| crystal | space group | case | theory | remark | result | experimental value |
|---|---|---|---|---|---|---|
| YSc2Sb3 | Immm, no. 71 | - | GGA-PBE | - | mean nearest-neighbour (NN) distance of scandium for a coordination number of 6 2.977 angstrom | - |
| HfCoNiSi2 | I-4m2, no. 119 | neutral nickel-on-silicon antisite (Ni_Si), 25-atom supercell, elemental reference states | GGA-PBEsol | - | E_f 1.44 eV | - |
| NiSnAs2 | R3m, no. 160 | (11-20)-oriented surface, 8.0 Å thick film | GGA-PBE | - | γ_surf 0.27 J/m2 | - |
| ordered Hf0.75Zr0.25O2 | Amm2, no. 38 | yttrium substitutional on hafnium (Y_Hf) (site 1 of 2), 1 of 6 replaced | r²SCAN | - | cell parameter a 3.572 angstrom; unit-cell parameter b 7.409 angstrom; unit-cell edge length c 10.44 angstrom; ⟨dNN⟩ (dopant site, 4-fold coordination) 2.280 angstrom; relative variation of the volume per atom 3.243 % | - |
| NbTe4 | P4/mcc, no. 124 | - | PET-MAD-S 1.6 (machine-learned potential) | - | cell volume per atom 30.4 Å^3/atom | volume 28.88 Å³/atom (diffraction) |
| TiMoN | I4_1md, no. 109 | (110)-oriented surface, 7.4 Å thick film | r²SCAN | - | average nearest-neighbour interatomic distance 1.988 angstrom; geometric slab thickness excluding atomic radii 6.032 angstrom; smallest interatomic separation 1.851 angstrom | - |
| NbW | Cmmm | (010) surface, 6.8 Å film | GGA-PBE | - | average nearest-neighbour interatomic distance 2.761 angstrom; geometric slab thickness excluding atomic radii 4.614 angstrom; smallest interatomic separation 2.709 angstrom | - |
| alpha-GeTe | R3m, no. 160 | (11-20)-oriented surface, 4.2 Å thick film | GGA-PBE | doubtful: it includes the strain energy of another functional's geometry | γ_surf 0.14 J/m2 | - |